At the r²SCAN level, BiBr3Cl3CsHg (space group P1) shows a volume of 39.7 A^3/atom.
According to r²SCAN, Zr3C2 (space group P-3m1) (-1.5% biaxial strain in the (11-20) plane) has a volume of 15.4 A^3/atom.
At the PET-OMAD-S (machine-learned potential) level, C3Ta4Zr2 (space group P3m1) shows a volume of 14.5 A^3/atom.
At the r2SCAN+SOC level, FrIn2Cl3 (space group I4/mmm) shows a volume of 37.8 A^3/atom.
As measured, O2Si (P41212) has a volume of 14.11 Å³/atom (10 K, diffraction). At the r²SCAN level, low cristobalite (O2Si) shows a volume of 14.3 A^3/atom.
At the PET-OMat-S (machine-learned potential) level, Al4CuPd2 (space group Cmmm) shows a volume of 15.4 A^3/atom.
According to optB88-vdW, H2HgF4 (space group C2/m) (at 6 GPa) has a volume of 10.0 A^3/atom.
At the r2SCAN+D3(BJ) level, P2S (space group P21/m) shows a volume of 19.5 A^3/atom.